{"formula": "rhombohedral Bi2CdZr", "sg": "No. 166", "xc": "PET-OMat-S (machine-learned potential)", "elastic constant C11 [GPa]": 56.99, "elastic constant C12 [GPa]": 39.58, "elastic constant C13 [GPa]": 9.49, "elastic constant C33 [GPa]": 30.25, "elastic constant C44 [GPa]": 1.22}
{"formula": "rhombohedral CdSe3Te4Zn6", "sg": "No. 160", "case": "+2% biaxial strain in the (0001) plane", "xc": "DFT-PBEsol", "volume [Å³ per atom]": 27.0}
{"formula": "tetragonal HfO6Pb2Ti", "sg": "No. 99", "xc": "DFT-PBEsol", "volume [Å³ per atom]": 13.2}
{"formula": "L12 Pt3Zn", "xc": "DFT-r2SCAN", "remark": "doubtful: it includes the strain energy of another functional's geometry", "energy of formation [eV per atom]": -0.36}
{"formula": "monoclinic Te", "sg": "No. 12", "xc": "DFT-PBE", "remark": "doubtful: it relaxed to a cell whose proportions differ from the given one's by over 8%", "density of states within about 0.2 eV of the Fermi level [states/eV per atom]": 0.442, "mean Fermi velocity [10⁵ m/s]": 7.055}
{"formula": "Pb2FeSnO6", "sg": "P4/mmm", "xc": "DFT-PBEsol", "density [g/cm³]": 9.137, "mean distance to the nearest neighbour [Å]": 2.078, "lattice constant a [Å]": 3.988, "lattice constant c [Å]": 7.826, "mean distance from the Pb site to its 12 nearest neighbours [Å]": 2.804}
{"formula": "monoclinic CrHf2N4Ti", "sg": "No. 10", "case": "+3% biaxial strain in the (100) plane, other dimensions held", "xc": "DFT-PBE", "remark": "doubtful", "energy relative to the unstrained cell [meV/atom]": 32.98}
{"formula": "cubic Au2InSn", "sg": "No. 216", "case": "on the lattice of AgAu2Sn", "xc": "DFT-PBE", "mean distance to the nearest neighbour [Å]": 2.952, "mean distance from the In site to its 8 nearest neighbours [Å]": 2.952}
{"formula": "Al2Ga2P2AsSb", "sg": "Cm", "case": "-1.5% biaxial strain in the (100) plane, other dimensions held", "xc": "HSE06@PBE", "calculated smallest direct gap [eV]": 1.363}
{"formula": "trigonal AsGa2InN2", "sg": "No. 156", "case": "-3% biaxial strain in the (11-20) plane, other dimensions held", "xc": "DFT-PBEsol", "density of states within about 0.2 eV of the Fermi level [states/eV per atom]": 0.108, "energy relative to the unstrained cell [meV/atom]": 25.91, "mean in-plane stress, positive in tension [GPa]": -9.077}
{"formula": "orthorhombic HfO4Sn", "sg": "No. 65", "xc": "DFT-PBE", "calculated band gap [eV]": 2.15}
{"formula": "Se2Te2VW", "case": "two-dimensional structure, on the lattice of WMoSe2Te2", "xc": "DFT-PBEsol", "density of states within about 0.2 eV of the Fermi level [states/eV per atom]": 0.514}
{"formula": "orthorhombic ordered RuGe0.5Si0.5", "sg": "No. 31", "case": "+1% biaxial strain in the (001) plane, other dimensions held", "xc": "MACE-MPA-0 (machine-learned potential)", "energy relative to the unstrained cell [meV/atom]": 3.575, "mean in-plane stress, positive in tension [GPa]": 3.889}
{"formula": "HfZrTi2O8", "sg": "I-4", "xc": "DFT-PBE", "energy of formation [eV per atom]": -3.26}
{"formula": "orthorhombic AgCdO4P", "sg": "No. 63", "xc": "MACE-MPA-0+D3(BJ) (machine-learned potential)", "volume [Å³ per atom]": 12.7}
{"formula": "rhombohedral Sb", "sg": "R-3m", "xc": "DFT-PBEsol", "volume [Å³ per atom]": 29.9, "expt.": "volume = 30.21 Å³/atom (299 K, diffraction)"}
{"formula": "rhombohedral CuO2Tl", "sg": "No. 166", "case": "at 6 GPa", "xc": "optB88-vdW", "remark": "doubtful", "volume [Å³ per atom]": 13.5}
{"formula": "rhombohedral GeHf2O8Zr", "sg": "No. 160", "xc": "r2SCAN+D3(BJ)-ATM", "hole mass (harmonic mean over directions) [m_e]": 1.097}
{"formula": "monoclinic CNNb2", "sg": "No. 12", "case": "+1.5% uniaxial strain along [100]", "xc": "PET-MAD-S 1.6 (machine-learned potential)", "energy relative to the unstrained cell [meV/atom]": 2.945, "uniaxial stress, positive in tension [GPa]": 5.511}
{"formula": "monoclinic ordered Hf0.5Zr0.5S2", "sg": "No. 12", "xc": "HSE06@PBE", "calculated smallest direct gap [eV]": 1.681}
{"formula": "PtTe2", "case": "two-dimensional structure", "xc": "WC", "calculated smallest direct gap [eV]": 1.095}
{"formula": "tetragonal Au2KNaO2Rb4", "sg": "No. 123", "xc": "PBEsol+D3", "volume [Å³ per atom]": 28.2}
{"formula": "Cu2CdSiSe4", "sg": "I-4", "xc": "PET-OMAD-S (machine-learned potential)", "volume [Å³ per atom]": 22.0}
{"formula": "corundum-type Ga2O3", "xc": "DFT-PBE", "remark": "doubtful: it includes the strain energy of another functional's geometry", "energy relative to the C2/m structure [meV/atom]": -23.99}
{"formula": "PtNiCu2Al4", "sg": "Pmm2", "case": "+6.75% shear strain between [001] and [010]", "xc": "DFT-PBE", "remark": "doubtful", "shear stress [GPa]": 1.424}
{"formula": "rhombohedral C8PbSi7", "sg": "No. 160", "case": "+0.5% biaxial strain in the (0001) plane", "xc": "PET-OMat-S (machine-learned potential)", "energy relative to the unstrained cell [meV/atom]": 0.791, "mean in-plane stress, positive in tension [GPa]": 2.246}
{"formula": "monoclinic Bi2MnSe4", "sg": "No. 12", "case": "-1.5% biaxial strain in the (001) plane", "xc": "DFT-PBEsol", "remark": "doubtful: the gap is so narrow that the bands may be crossed or inverted", "calculated band gap [eV]": 0.07}
{"formula": "orthorhombic Al2Ru", "sg": "No. 70", "case": "+2% uniaxial strain along [100]", "xc": "DFT-PBEsol", "lowest optical phonon at the zone centre (negative if imaginary) [cm⁻¹]": 118.2}
{"formula": "monoclinic O2SnZn", "sg": "No. 6", "case": "at 16 GPa", "xc": "DFT-r2SCAN", "calculated band gap [eV]": 0.00}
{"formula": "monoclinic GeN2OSi", "sg": "No. 4", "case": "+2.25% biaxial strain in the (100) plane, other dimensions held", "xc": "PET-OMat-S (machine-learned potential)", "energy relative to the unstrained cell [meV/atom]": 10.95, "mean in-plane stress, positive in tension [GPa]": 5.870}
{"formula": "monoclinic Mo2NbS8W", "sg": "No. 8", "case": "+2.4% uniaxial strain along [010]", "xc": "GFN1-xTB (tight binding)", "energy relative to the unstrained cell [meV/atom]": 4.144, "uniaxial stress, positive in tension [GPa]": 3.194}
{"formula": "trigonal C2PtRb2", "sg": "No. 164", "xc": "DFT-PBEsol", "volume [Å³ per atom]": 25.6, "expt.": "volume = 26.08 Å³/atom (diffraction)"}